Computed values

Calculations on Mg2ZnHgSSe3 (space group Pm) (at p = 2 GPa) with r2SCAN meta-GGA yield a calculated smallest direct gap of 1.408 eV.

Calculations on Co3Ir2Si5 (space group C2/m) with MS0 yield a calculated band gap of 0.0 eV.

Calculations on ZrRuCo4 (space group F-43m) (+2% biaxial strain in the (001) plane) with DFT (PBEsol) yield a density of states N(E) averaged over approximately EF ± 0.2 eV of 1.135 states/eV per atom, a spin polarization near the Fermi level of -58.93 %, a largest atomic spin magnetic moment of 1.464 μB and a mean in-plane stress σ∥ (positive = tensile) of 6.216 GPa.

With HSE06 hybrid DFT, we obtain for Ga5P3As2 (space group C2) ([010], [001] shear strain component = +3.38%) a calculated band gap of 1.8 eV. Measurements on unstrained GaAs0.4P0.6 (alloy, F-43m) find a band gap of 2.1 eV (300 K).

With r2SCAN+D3(BJ), we obtain for AsCl3 (space group R-3) (at 4 GPa) a lowest ω_opt(Γ) (< 0 if imaginary) of 77.13 cm-1.

Calculations on CsRb2MnO4 (space group I-42m) (at 1 GPa) with ωB97X yield a magnetic moment of 0.2 μB/atom.

Calculations on Ti4Al (space group I4/mmm) with DFT (PBEsol) yield a formation enthalpy of -0.1 eV per atom.

With PET-OMat-S (machine-learned potential), we obtain for Nb5Mn (space group P4/mmm) (-1% uniaxial deformation along [100]) a total energy per atom referenced to zero strain of 0.912 meV atom⁻¹ and a uniaxial normal stress (compression negative) of -1.747 GPa.

With HSE06 hybrid DFT, we obtain for NbMo2SiN2 (space group P4mm) (remark: doubtful: it includes the strain energy of another functional's geometry) a formation enthalpy of -0.2 eV per atom.

Calculations on Zn2GeTe4 (space group I-42m) with PBE0 yield a calculated smallest direct gap of 2.428 eV.

Calculations on CaAg4P2 (space group Cmmm) with MS2 (remark: doubtful: it includes the strain energy of another functional's geometry) yield a formation enthalpy of -0.3 eV per atom.

With DFT (PBEsol), we obtain for CuAl2-type iron distannide a density of states N(E) averaged over approximately EF ± 0.2 eV of 0.535 states/eV per atom, a spin polarization near the Fermi level of -25.45 % and a largest atomic spin magnetic moment of 1.576 μB. Experimentally, it has an ordered moment of 1.6 μB (tetragonal, for Fe, neutron diffraction).

Calculations on BaTl2Se2O8 (space group R-3m) ([0001], [11-20] shear strain component = +5.4%) with HSE06 hybrid DFT yield a calculated smallest direct gap of 5.565 eV, a total energy per atom referenced to zero strain of 1.398 meV atom⁻¹ and a shearing stress (τ) of 0.461 GPa.

With SevenNet-0 (machine-learned potential), we obtain for Pd5Ag2Te (space group I4mm) a bulk modulus B of 112 GPa.

With vdW-DF2, we obtain for ZrWGe (space group P4/nmm) (remark: doubtful: it includes the strain energy of another functional's geometry) a formation enthalpy of -0.2 eV per atom.

With r2SCAN+D3(BJ), we obtain for Mg2N (space group R-3m) a calculated band gap of 0.0 eV.